Simulation summary

When Sc2InN3 [P-3m1] (-2.4% biaxial strain in the (0001) plane) is calculated with PBEsol, the strain energy is 20.72 meV/atom and the half-trace of the in-plane stress tensor (compression negative) is -12.12 GPa.
We ran HSE06 on Hf4AsSnN2 [P-6m2, hexagonal] (at the lattice parameters of Hf4AuSnN2) and found that its density of states N(E) averaged over approximately E_F ± 0.2 eV is 0.329 states/eV per atom.
When Sn2GeSi2 [R-3m] (-1.6% biaxial strain in the (0001) plane) is calculated with mBEEF, the density of states N(E) averaged over approximately E_F ± 0.2 eV is 0.111 states/eV per atom.
We ran r2SCAN on ordered Sc0.5Al0.5N [Pmmn, orthorhombic] (uniaxial ε_[100] = +3%, ε_⊥ = 0) and found that its avg. NN distance r_NN is 2.107 angstrom, its d_min(N–first shell) is 2.062 angstrom and its distance from N to its farthest first-shell neighbor is 2.264 angstrom.
When TaMo4N5 [Amm2, orthorhombic] is calculated with AM05, the density of states N(E) averaged over approximately E_F ± 0.2 eV is 0.468 states/eV per atom.
When Ba2LaRuO6 [P-1, triclinic] (at p = 8 GPa) is calculated with r2SCAN (remark: not the ground state), the lowest optical phonon frequency at Γ (imaginary shown as negative) is 58.28 1/cm.
When t-zirconia is calculated with PBEsol, the low-frequency dielectric constant is 51. Measurements on it find a static permittivity of 26 (tetragonal, ceramic, 298 K, at 100 kHz).
When InSiP [R3m, rhombohedral] is calculated with PET-OMAD-S (machine-learned potential) (remark: without LO-TO splitting), the ω_max(Γ) is 454 1/cm.
When Cs4ZnP2 [R-3m] (+1.6% biaxial strain in the (0001) plane) is calculated with PBEsol, the strain energy is 2.084 meV/atom and the half-trace of the in-plane stress tensor (compression negative) is 0.494 GPa.
We ran PBEsol on CdZn3Te3S [Amm2] (remark: doubtful) and found that its low-frequency dielectric constant is 11.
When NbWRuC3 [Cm] is calculated with PET-OMAD-S (machine-learned potential), the ΔH_f is 0.0 eV/atom.
When geikielite (MgTiO3) [R-3] (-3.6% uniaxial strain along [1-100]) is calculated with r2SCAN, the a-axis lattice constant is 4.935 angstrom, the lattice parameter c is 13.99 angstrom, the ρ_calc is 3.960 g cm⁻³, the avg. NN distance r_NN is 1.886 angstrom, the d_min(O–first shell) is 1.845 angstrom and the distance from O to its farthest first-shell neighbor is 2.166 angstrom. When unstrained MgTiO3 (geikielite, R-3) is measured, a = 5.054, c = 13.905 Å (powder, 298 K, after cooling from 890 C, X-ray diffraction). When unstrained MgTiO3 (geikielite, rhombohedral, R-3) is measured, the density is 3.896 g/cm³ (X-ray).
We ran r2SCAN on W4Cr [I4/m, tetragonal] and found that its lowest optical phonon frequency at Γ (imaginary shown as negative) is 142.3 1/cm.
When CdAlAsS [R3m, rhombohedral] is calculated with PBEsol, the orientationally averaged effective hole mass (harmonic average) is 0.242 m_0, the Hill-averaged shear modulus G_H is 27.97 GPa, the Hill-averaged Young's modulus is 73.60 GPa, the elastic stiffness constant C11 is 108.6 GPa and the elastic stiffness constant C12 is 46.08 GPa.
When BaBi2B2O7 [R32, rhombohedral] is calculated with r2SCAN, the ΔH_f is -2.2 eV/atom.
When aluminum vanadate [C2/m, monoclinic] is calculated with r2SCAN-L (remark: doubtful), the orientationally averaged effective hole mass (harmonic average) is 3.298 m_0.
We ran MACE-MPA-0 (machine-learned potential) on AuCd-type MoIr (biaxial ε_∥ = +2%, (001) plane) and found that its volume is 15 Å^3/atom. Measurements on unstrained MoIr (Pmma) find a volume of 14.64 Å³/atom (diffraction).
When NbOCl2Br [C2/m] is calculated with HSE06+D3(BJ) (remark: without LO-TO splitting), the ω_max(Γ) is 422 1/cm.
We ran PBEsol on ordered Rb2S0.5Se0.5 [P4/mmm, tetragonal] (remark: doubtful) and found that its orientationally averaged effective hole mass (harmonic average) is 2.581 m_0.
We ran GW (G0W0 from HSE06) on K2SrMgP2 [P-4m2, tetragonal] (at the lattice parameters of K2CaMgP2) and found that its calculated smallest direct gap is 2.571 eV.
When nitrogen [P6_3/mmc, hexagonal] (at p = 0.5 GPa) is calculated with DD-PBE0, the calculated electronic band gap is 14.0 eV. Experiment gives N2 (Pa-3) an optical gap of 8.5 eV (film, 6 K, VUV absorption).
When Na4BaP2 [R-3m, rhombohedral] is calculated with optB88-vdW, the electron band mass is 0.14 m_0.
We ran r2SCAN on Co3RhAs4 [Pm, monoclinic] and found that its density of states N(E) averaged over approximately E_F ± 0.4 eV is 0.527 states/eV per atom, its maximum zone-centre vibrational frequency of the computational cell is 296.8 1/cm and its ΔE_mix vs. Pnma RhAs and Pnma CoAs is 17.53 meV/atom.
We ran MACE-MPA-0 (machine-learned potential) on Y4AsBiSb2 [Cmmm] and found that its volume is 29 Å^3/atom.
When Cd4MgBeS2Se4 [Cm] is calculated with r2SCAN, the electron band mass is 0.16 m_0.
We ran PBEsol on GaAlNAs [R3m] (+1.2% shear strain between [0001] and [11-20]) and found that its avg. NN distance r_NN is 2.083 angstrom, its d_min(Ga–first shell) is 1.973 angstrom and its distance from Ga to its farthest first-shell neighbor is 1.973 angstrom.
When Ga2AlN2P [P3m1, trigonal] is calculated with r2SCAN, the lowest optical phonon frequency at Γ (imaginary shown as negative) is 59.73 1/cm.
When ordered Rb0.5Li0.5I [Cmcm, orthorhombic] is calculated with MACE-MPA-0 (machine-learned potential) (remark: without LO-TO splitting), the ω_max(Γ) is 280 1/cm.
When B2AsN [P-4m2] (+1% biaxial strain in the (001) plane) is calculated with HSE06, the volume is 10 Å^3/atom.
We ran PBEsol on PdIn2 [I4/mcm, tetragonal] (remark: doubtful) and found that its density of states N(E) averaged over approximately E_F ± 0.2 eV is 0.367 states/eV per atom.
We ran r2SCAN+D4 on Ra3CaO4 [Cmmm, orthorhombic] and found that its lowest optical phonon frequency at Γ (imaginary shown as negative) is -132.9 1/cm, its average high-frequency dielectric constant is 3.960 and its static refractive index n(0) averaged over directions is 1.990.
We ran DD-RSH-CAM on TlVF6 [R-3m, rhombohedral] and found that its calculated electronic band gap is 5.4 eV.